Mg3SSe2 (Immm) by r2SCAN+D4 -> V/N 19.3 Å³ per atom
Au5Cu3Ni (Fmm2) by PBEsol -> V/N 14.5 Å³ per atom
In2Al2PSbAs2 (Cmm2) by PBEsol -> V/N 26.2 Å³ per atom
Hg2Zn3Se5 (Imm2) by HSE06 -> V/N 25.5 Å³ per atom
Sc4Pd4SnPb (P4/m) by PBEsol -> V/N 18.8 Å³ per atom
CsHS2O7 (P-1) by PBEsol -> V/N 16.4 Å³ per atom
Au5Cu4 (I4/mmm) by SevenNet-0 (machine-learned potential) -> V/N 15.4 Å³ per atom
CaNi4Sb2 (P42/mnm) by PET-OMat-S (machine-learned potential) -> V/N 16.6 Å³ per atom
Ir2YO6 (P-31m) by PBEsol -> V/N 12.3 Å³ per atom
Ni4Au2Cu3 (C2/m) by PBEsol -> V/N 12.2 Å³ per atom
TaW3N4 (P-6m2) by r2SCAN -> V/N 10.3 Å³ per atom
RbAgHgSe2 (I-4m2) by HSE06 -> V/N 28.4 Å³ per atom
Po4S5O3 (P-43m) by LDA -> V/N 20.3 Å³ per atom
ScZrIn (I4mm) by r2SCAN+D3(BJ) -> V/N 22.5 Å³ per atom
zinc-blende gallium bismide by LDA -> V/N 31.2 Å³ per atom
Hf2Zr4S3 (P-1) by PBEsol -> V/N 19.4 Å³ per atom
manganese monoselenide (MnSe) (P63mc) by HSE06 (remark: not the ground state) -> V/N 26.5 Å³ per atom [expt.: volume 24.70 Å³/atom (diffraction)]
Ba2HfS2Se2 (I4/mmm) by HSE06 -> V/N 28.8 Å³ per atom
Rb2CdF2Cl2 (I4/mmm) by r2SCAN+D3(BJ)-ATM -> V/N 23.4 Å³ per atom
In4TeS3 (Pm) by PET-MAD-S 1.6+D3(BJ) (machine-learned potential) -> V/N 25.8 Å³ per atom
Y4Bi3PS4 (I-42m) by PET-OMat-S (machine-learned potential) -> V/N 24.2 Å³ per atom
Sr2TaNbO6 (Fm-3m) by LDA -> V/N 12.9 Å³ per atom
RhPb2 (I4/mcm) by PBEsol -> V/N 21.6 Å³ per atom [expt.: volume 21.64 Å³/atom (diffraction)]
Mg3Y2Co2 (P2/m) by r2SCAN -> V/N 21.5 Å³ per atom